Calculated properties

| compound | symmetry | functional | result | expt. |
|---|---|---|---|---|
| rock-salt TiC | Fm-3m | r2SCAN, from the optical spectrum | ħω_p (Drude) 3.82 eV | - |
| ZnPb2TeO6 | R3, #146 | HSE06 | computed minimum direct band gap 3.40 eV | - |
| gallium monoarsenide | P6_222, #180 | r2SCAN+D4 | density ρ 5.88 g/cm³; E_hull (compound itself excluded from the hull) 211 meV/atom | GaAs (zincblende, F-43m): density 5.32 g/cm³ (300 K) |
| antiperovskite InSc3N | Pm-3m, #221 | r²SCAN | volume 17.7 A^3/atom | volume 17.60 Å³/atom (diffraction) |
| Mn3As4 | C2/m, #12 | r²SCAN | formation energy per atom -0.32 eV atom⁻¹ | - |
| Rb2SrBeI6 | C2/c | r²SCAN | total magnetic moment per atom 0.00 μ_B/atom | - |
| NaLi2Sb | I-4m2 | r²SCAN | high-frequency dielectric constant ε∞ 8.11; lowest zone-center optical phonon frequency 49 cm-1; maximum zone-center phonon frequency with LO-TO splitting 357 cm-1; average frequency of the IR-active modes 69 cm-1 | - |
| Ru2CaGe2 | I4/mmm, #139 | r²SCAN | volume 18.1 A^3/atom | - |